{"formula": "ZrCo2As2", "sg": "P4/nmm", "xc": "DFT (PBEsol)", "remark": "without LO-TO splitting", "highest zone-center phonon [cm-1]": 350}
{"formula": "tetragonal Ta₂Se", "sg": "P4/nmm", "case": "two-dimensional crystal, 1L", "xc": "HSE06+D3(BJ)", "density of states within about 0.2 eV of the Fermi level [states/eV per atom]": 0.601}
{"formula": "Y12Ni6Sn", "sg": "Im-3", "case": "Pt substituting for Ni, 1 in 12", "xc": "r2SCAN meta-GGA", "lattice constant a [Å]": 9.752, "mean distance from the doped site to its 7 nearest neighbours [Å]": 2.825, "change in volume per atom [%]": 0.704}
{"formula": "RuIr", "sg": "P-6m2", "case": "Ni substituting for Ir (next to 12 Ir), 25% Ni", "xc": "TM", "remark": "doubtful: the average over energy may be far from the value at the Fermi level itself, and can even change the other way", "density of states within about 0.4 eV of the Fermi level [states/eV per atom]": 0.997}
{"formula": "orthorhombic In₃GaAl₃P₇", "sg": "Imm2", "case": "neutral lithium interstitial (Liᵢ), vs. pure elements, 28 atoms/cell", "xc": "MACE-MPA-0 (machine-learned potential)", "formation energy [eV]": 0.03}
{"formula": "tetragonal Mg₂Ag₂In", "sg": "P4/mbm", "case": "(100)-oriented surface, t_film = 11.3 Å", "xc": "HSE06 hybrid DFT", "remark": "doubtful: it includes the strain energy of another functional's geometry", "surface energy [J/m2]": 0.83}
{"formula": "monoclinic Y₃Cu₂Zn₄", "sg": "C2/m", "case": "(001)-oriented surface, t_film = 7.6 Å", "xc": "DFT (PBEsol)", "density of states within about 0.2 eV of the Fermi level [states/eV per atom]": 0.958}
{"formula": "Ga2Al5PAs6", "sg": "Cm", "case": "neutral Al vacancy (site 4 of 5), 28-atom cell", "xc": "DD-r²SCANH", "computed widest gap near the Fermi level [eV]": 1.202, "computed gap between filled and empty levels [eV]": 0.000}
{"formula": "orthorhombic GaAl₄PAs₄", "sg": "Imm2", "xc": "HLE17", "electron effective mass [m_e]": 0.15}
{"formula": "BaPbF6", "sg": "R-3m", "xc": "HSE06 hybrid DFT", "lattice constant a [Å]": 7.654, "lattice constant c [Å]": 7.650, "experimental value": "a = 7.45, c = 7.53 Å (diffraction)"}
{"formula": "Ti2Ta4Nb", "sg": "P-1", "case": "(010) surface, 18.3 Å film", "xc": "HSE06 hybrid DFT", "remark": "doubtful: it includes the strain energy of another functional's geometry", "surface energy [J/m2]": 2.58}
{"formula": "trigonal discandium carbide", "sg": "P3̄m1", "case": "substitutional germanium on the carbon site (Ge(C)), Ge doping level: 5.56%", "xc": "DFT (PBEsol)", "density of states within about 0.4 eV of the Fermi level [states/eV per atom]": 0.843}
{"formula": "hexagonal Os₂B₃", "sg": "P6₃/mmc", "case": "(101̄0)-oriented surface, t_film = 10.1 Å", "xc": "PET-MAD-S 1.6 (machine-learned potential)", "surface energy [J/m2]": 2.90}
{"formula": "hexagonal Zr₂VFe₃", "sg": "P6₃/mmc", "xc": "r2SCAN meta-GGA", "remark": "doubtful", "formation energy [eV/atom]": -0.14}
{"formula": "trigonal Ni₂In₃", "sg": "P3̄m1", "case": "substitutional lithium on the nickel site (Li(Ni)), 1/12 substitution", "xc": "DFT (PBEsol)", "density of states within about 0.4 eV of the Fermi level [states/eV per atom]": 0.342}
{"formula": "monoclinic ZrSnPtSe₅S", "sg": "Cm", "xc": "r²SCAN+rVV10", "hole mass (harmonic mean over directions) [m_e]": 0.463, "energy of mixing from ZrSnPtS6 and ZrSnPtSe6 in the Cm structure [meV/atom]": 2.718}
{"formula": "orthorhombic Sr₄Ti₄O₁₁", "sg": "Pmm2", "case": "neutral strontium vacancy (V(Sr)) (site 1 of 4), supercell size: 38 atoms", "xc": "MS1", "density of states within about 0.4 eV of the Fermi level [states/eV per atom]": 0.113, "spin polarisation near the Fermi level [%]": 36.75, "net spin moment of the cell [μB]": 1.998, "largest spin moment on one atom [μB]": 0.181}
{"formula": "monoclinic NiBi₂F₈", "sg": "C2/m", "case": "two-dimensional crystal, 1L", "xc": "HSE06 hybrid DFT", "remark": "not the ground state", "ionization potential [eV]": 9.16}
{"formula": "orthorhombic Ca₂IrPd₃Ga₄", "sg": "C222", "case": "substitutional tin on the gallium site (Sn(Ga)) (site 1 of 3), 1/12 substitution", "xc": "HSE06 hybrid DFT", "density of states within about 0.4 eV of the Fermi level [states/eV per atom]": 0.346}
{"formula": "tetragonal Ti₃Pd₅", "sg": "P4/mmm", "case": "substitutional beryllium on the palladium site (Be(Pd)) (next to 2 Pd and 8 Ti), Be doping level: 10%", "xc": "HSE12s", "density of states within about 0.4 eV of the Fermi level [states/eV per atom]": 0.502}
{"formula": "rhombohedral Y₄Zn₃Al", "sg": "R3̄m", "case": "substitutional magnesium on the zinc site (Mg(Zn)) (site 2 of 2), Mg doping level: 16.7%", "xc": "HSE12", "density of states within about 0.4 eV of the Fermi level [states/eV per atom]": 0.515}
{"formula": "monoclinic MoGe₂O₆", "sg": "C2/c", "case": "(001)-oriented surface, t_film = 10.6 Å", "xc": "HSE06 hybrid DFT", "remark": "doubtful: it includes the strain energy of another functional's geometry", "surface energy [J/m2]": 0.72}
{"formula": "cubic Sr₂RuH₆", "sg": "Fm3̄m", "case": "(110)-oriented surface, t_film = 10.6 Å", "xc": "SevenNet-l3i5 (machine-learned potential)", "surface energy [J/m2]": 0.42}
{"formula": "Ag2IrF6", "sg": "P-31m", "case": "neutral F vacancy, 27-atom cell, from the pure elements", "xc": "r²SCAN+rVV10", "remark": "doubtful: it includes the strain energy of another functional's geometry", "formation energy [eV]": 3.86}